First-principles data

monoclinic RbAuI3 (space group C2/m, No. 12) by r²SCAN+D4 → lattice parameter a 13.421 Å, unit-cell parameter b 7.948 Å, c lattice constant 8.703 Å, beta 118.43 deg; vs lab value: a = 13.447, b = 7.873, c = 8.767 Å (single crystal, 200 K, single-crystal X-ray diffraction, on the paper's own axes)
orthorhombic LuCoC2 (space group Amm2, No. 38) by r²SCANh → lattice parameter a 3.423 Å, unit-cell parameter b 4.426 Å, c lattice constant 5.929 Å; vs lab value: a = 3.423, b = 4.489, c = 5.992 Å (orthorhombic CeNiC2-type, 298 K, Amm2 setting, single crystal XRD, on the paper's own axes)
orthorhombic AgVO2(IO3)2 (space group Pccn, No. 56) by r²SCAN+D3 → lattice parameter a 10.674 Å, unit-cell parameter b 17.351 Å, c lattice constant 14.089 Å
tetragonal GeO2 by r2SCAN meta-GGA → lattice parameter a 4.416 Å, c lattice constant 2.877 Å; vs lab value: a = 4.403, c = 2.866 Å (rutile)
monoclinic Bi2Hg3S2Cl8 (space group C2/m, No. 12) by HSE06 hybrid DFT → lattice parameter a 13.129 Å, unit-cell parameter b 7.547 Å, c lattice constant 9.481 Å, beta 116.62 deg; vs lab value: a = 12.938, b = 7.383, c = 9.261 Å (on the paper's own axes)
orthorhombic Bi2Fe4O9 (space group Pbam, No. 55) by optB86b-vdW → lattice parameter a 7.956 Å, unit-cell parameter b 8.484 Å, c lattice constant 5.965 Å; vs lab value: a = 7.976, b = 8.444, c = 6.006 Å (orthorhombic Pbam, 300 K, neutron powder diffraction, on the paper's own axes)
tetragonal BiOI by r²SCAN+rVV10 → lattice parameter a 3.991 Å, c lattice constant 9.240 Å; vs lab value: a = 3.99, c = 9.21 Å (powder, 295 K, X-ray diffraction)
spinel-type K2Zn(CN)4 by DFT-LDA → lattice parameter a 12.144 Å; vs lab value: a = 12.57 Å (H1_1 (spinel type), diffraction)
YAG (Y3Al5O12) by HSEsol → lattice parameter a 11.915 Å; vs lab value: a = 12.01 Å (cubic, 300 K)
tetragonal RuIn3 (space group P4_2/mnm, No. 136) by SCAN → lattice parameter a 6.985 Å, c lattice constant 7.272 Å; vs lab value: a = 7.003, c = 7.247 Å (diffraction)
alpha-As2Te3 (space group C2/m) by revPBE (remark: it relaxed far from the starting structure) → lattice parameter a 21.677 Å, unit-cell parameter b 4.077 Å, c lattice constant 10.462 Å, beta 94.63 deg; vs lab value: a = 14.342, b = 4.016, c = 9.89 Å (300 K, powder X-ray diffraction, on the paper's own axes)
orthorhombic HgCl2 (space group Pnma, No. 62) by GGA-PBE (remark: it relaxed far from the starting structure) → lattice parameter a 14.221 Å, unit-cell parameter b 6.783 Å, c lattice constant 4.234 Å; vs lab value: a = 12.735, b = 5.963, c = 4.325 Å (diffraction, on the paper's own axes)
orthorhombic EuF3 (space group Pnma, No. 62) by GGA-PBE → lattice parameter a 6.674 Å, unit-cell parameter b 7.106 Å, c lattice constant 4.456 Å; vs lab value: a = 6.616, b = 7.013, c = 4.392 Å (diffraction, on the paper's own axes)
monoclinic AlVTe2O8 (space group P2_1/c, No. 14) by revPBE+D3 → lattice parameter a 7.890 Å, unit-cell parameter b 4.828 Å, c lattice constant 17.639 Å, beta 113.27 deg; vs lab value: a = 7.935 Å (298 K, X-ray diffraction, on the paper's own axes)
cubic HoPt2 (space group Fd-3m, No. 227) by PBE0 → lattice parameter a 7.605 Å; vs lab value: a = 7.591 Å (diffraction)
monoclinic FeTe2O5Br (space group P2_1/c, No. 14) by r²SCAN+rVV10 → lattice parameter a 13.375 Å, unit-cell parameter b 6.589 Å, c lattice constant 14.234 Å, beta 108.22 deg
trirutile ZnSb2O6 by HSEsol → lattice parameter a 4.643 Å, c lattice constant 9.212 Å; vs lab value: a = 4.67, c = 9.24 Å (ordoñezite)
CsDyZnTe3 (space group Cmcm) by GGA-PBEsol → lattice parameter a 4.338 Å, unit-cell parameter b 16.796 Å, c lattice constant 11.487 Å; vs lab value: a = 4.384, b = 16.709, c = 11.619 Å (153 K, diffraction, on the paper's own axes)
Au by SCAN → lattice parameter a 4.092 Å; vs lab value: a = 4.079 Å (fcc, 298 K, X-ray diffraction)
monoclinic Ba2GaSe4 (space group P2_1/c, No. 14) by vdW-DF-cx → lattice parameter a 13.162 Å, unit-cell parameter b 6.402 Å, c lattice constant 20.405 Å, beta 104.41 deg; vs lab value: a = 13.239, b = 6.431, c = 20.643 Å (single crystal, single-crystal X-ray diffraction, on the paper's own axes)
CrB-type PrNi by optB86b-vdW → lattice parameter a 3.829 Å, unit-cell parameter b 10.552 Å, c lattice constant 4.313 Å; vs lab value: a = 3.831, b = 10.543, c = 4.369 Å (diffraction, on the paper's own axes)
Heusler Co2TiSn by LAK → lattice parameter a 6.176 Å; vs lab value: a = 6.073 Å (298 K)
eta-AuSn4 (space group Ccce, No. 68) by GGA-PBEsol → lattice parameter a 6.525 Å, unit-cell parameter b 11.712 Å, c lattice constant 6.509 Å; vs lab value: a = 6.516 Å (298 K, Bond X-ray diffractometry, on the paper's own axes)
Ta2AlC MAX phase by vdW-DF3-opt2 → lattice parameter a 3.081 Å, c lattice constant 13.882 Å; vs lab value: a = 3.07, c = 13.8 Å (MAX phase)